Computed values

## SmZrF7 (space group #14)
r2SCAN results
density: 4.37 g/cm³
energy above competing phases: 21 meV/atom

## TeSeO4 (space group #46)
r2SCAN results
volume: 15.7 Å³/atom
lab value: TeSeO4 (P1): volume = 15.14 Å³/atom (diffraction)

## LuInS2 (space group #166)
r2SCAN results
mean electron mass: 0.84 m_e

## Sr2As (space group #139)
PBEsol results
phonon-limited resistivity at 300 K: 80.7 μΩ cm

## MoSeBr (space group #216)
HSE06 results
computed band gap: 1.73 eV

## TiSnO3 (space group #160)
HSE06 results
computed least direct gap: 2.78 eV

## 3R-copper scandium oxide, temperature: 300, bands: hse06, carriers: holes, doping: 19
AMSET (r²SCAN's bands fitted to HSE06's, with spin-orbit coupling) results
share of polar phonons in the pure crystal's scattering of holes at 300 K: 81 %
rate at which polar phonons scatter holes in the pure crystal at 300 K: 48.4 per ps
conductivity with 10¹⁹ holes per cm³ at 300 K by AMSET: 11 S/cm
Seebeck coefficient with 10¹⁹ holes per cm³ at 300 K by AMSET: 548 μV/K

## Rb2CaHfO4 (space group #13)
r2SCAN results
density: 5.87 g/cm³
energy above competing phases: 19 meV/atom
cohesive energy: 5.47 eV/atom